First-principles data

crystal & symmetry & expt. & theory & result \\
\hline
GaBiCs2Br6 & I4/m & - & r2SCAN+rVV10 shifted to the HSE06 gap & real part of the refractive index at 589 nm with the electric field perpendicular to c 2.95; n (E ∥ c, λ = 589 nm) 3.06 \\
La2MoO6 & I41/acd & - & r2SCAN meta-GGA & second-order elastic constant C11 168 GPa; second-order elastic constant C12 54.9 GPa; second-order elastic constant C13 77.0 GPa; second-order elastic constant C33 192 GPa; second-order elastic constant C44 48.7 GPa; second-order elastic constant C66 39.0 GPa \\
La2Ni9Ga & Cmmm & - & r2SCAN meta-GGA & avg. Bader vol. (La) 19.3 Å^3; avg. Bader vol. (Ni) 13.1 Å^3; avg. Bader vol. (Ga) 14.2 Å^3 \\
GaYGe & Cc & - & r2SCAN meta-GGA & imaginary dielectric function ε2 (interband only) at 3 eV 16; imaginary dielectric function ε2 (interband only) at 5 eV 10 \\
CaZn2GaAl & Imm2 & - & r2SCAN meta-GGA & imaginary dielectric function ε2 (interband only) at 3 eV 16; imaginary dielectric function ε2 (interband only) at 5 eV 5.5 \\
ZnSrO2 & I-42d & ZnSrO2 (Pnma): band gap 3.95 eV (nanostructure, optical absorption edge) & HSE06 hybrid DFT & calculated band gap Eg 3.57 eV \\
TaCrMg2O6 & P21/m & - & r2SCAN+U & electric field gradient (EFG) Vzz at chromium nuclei -1.44 ×10²¹ V/m²; ηQ(Cr) 0.24; magnitude of e²qQ/h at the Cr site 5.23 MHz; maximum chromium nuclear quadrupole resonance (NQR) frequency 2.64 MHz; electric field gradient (EFG) Vzz at tantalum nuclei 27.4 ×10²¹ V/m²; ηQ(Ta) 0.10 \\
Ca4RaTe5 & C2/m & - & HSE06 hybrid DFT & calculated direct band gap 2.82 eV; calculated Eg (with SOC) 1.99 eV; calculated minimum direct band gap with spin-orbit coupling 2.57 eV \\
SrCaB5O9Cl·H2O & P1 & - & r2SCAN meta-GGA & Cl 3p PDOS per atom integrated over occupied states 5.7; centre of gravity of the occupied Cl 3p states with respect to the top of the valence band -1.02 eV \\
BiTi5 & Cmmm & - & r2SCAN meta-GGA & mean Bader charge on titanium atoms 0.40 e; mean Bader charge on bismuth atoms -1.61 e \\
C21H15NO8 & P1 & - & r2SCAN+rVV10 & density of states effective mass for electrons 7.3 m_e; effective density of states for electrons at T = 300 K 4.9e+20 cm^-3; energy of the next conduction band above the lowest one 0.06 eV; effective mass (holes) 2.5 m_e; density-of-states mass md* for holes 4.8 m_e; effective density of states for holes at T = 300 K 2.6e+20 cm^-3 \\
Pd7GaP2 & I4/mmm & - & r2SCAN meta-GGA & ΔHf -0.53 eV per atom \\